{"compound": "cubic perovskite BaNbO3", "space_group": "Pm-3m", "system": "at 2 GPa", "method": "SCAN", "calculated band gap [eV]": 0.00}
{"compound": "monoclinic Pd6Ni", "space_group": "C2/m", "method": "HSE", "volume [Å³ per atom]": 14.7}
{"compound": "orthorhombic Ti3VC3", "space_group": "Cmcm", "method": "revTPSS", "density of states within about 0.4 eV of the Fermi level [states/eV per atom]": 0.444}
{"compound": "trigonal ScCsSe2O8", "space_group": "P-3m1", "method": "GGA-PBEsol", "formation energy [eV per atom]": -1.59}
{"compound": "orthorhombic Fr3CsBrCl3", "space_group": "Amm2", "method": "HSE", "calculated band gap [eV]": 5.35}
{"compound": "orthorhombic sodium thioarsenate", "space_group": "Pmn21", "method": "GGA-PBEsol", "volume [Å³ per atom]": 26.9}
{"compound": "triclinic C16H11IO", "space_group": "P1", "method": "DD-PBE0", "calculated smallest direct gap [eV]": 3.930}
{"compound": "trigonal selenium", "space_group": "P3121", "method": "vdW-DF2", "lowest optical phonon at the zone centre (negative if imaginary) [cm⁻¹]": 96.17}
{"compound": "tetragonal NbAu", "space_group": "P4/mmm", "system": "-1% biaxial strain in the (001) plane", "method": "HISS", "volume [Å³ per atom]": 17.0}
{"compound": "wurtzite zinc sulfide", "space_group": "P63mc", "system": "+1.2% shear strain between [1-100] and [11-20]", "method": "r2SCAN+D3(BJ)", "calculated band gap [eV]": 2.85, "observed": "unstrained ZnS (2H, P63mc): band gap 3.91 eV (2 K, gap at Gamma)"}
{"compound": "cubic KHgCl3", "space_group": "Pm-3m", "method": "DFT-LDA", "lowest optical phonon at the zone centre (negative if imaginary) [cm⁻¹]": -52.45}
{"compound": "orthorhombic C3H3BrO2", "space_group": "Cmc21", "system": "at 2 GPa", "method": "MACE-MPA-0+D3(BJ) (machine-learned potential)", "volume [Å³ per atom]": 12.0, "observed": "C3H3BrO2 (Cmc21) at ambient pressure: volume 12.60 Å³/atom (291 K, diffraction)"}
{"compound": "tetragonal Ni7Pd9", "space_group": "I4/mmm", "method": "GGA-PBEsol", "remark": "doubtful", "volume [Å³ per atom]": 12.9}
{"compound": "monoclinic Cu2SiS3", "space_group": "Cc", "system": "+3% biaxial strain in the (001) plane, other dimensions held", "method": "PET-OMat-S+D3(BJ) (machine-learned potential)", "energy relative to the unstrained cell [meV/atom]": 19.04, "mean in-plane stress, positive in tension [GPa]": 5.560}
{"compound": "tetragonal MnCo2Ga3", "space_group": "P4/mmm", "system": "at 12 GPa", "method": "BEEF-vdW", "net magnetic moment [μB per atom]": 0.38}
{"compound": "trigonal BaDyO6I", "space_group": "P312", "method": "r2SCAN+SOC", "largest spin moment on one atom [μB]": 4.802, "largest orbital moment on one atom, in size [μB]": 1.412}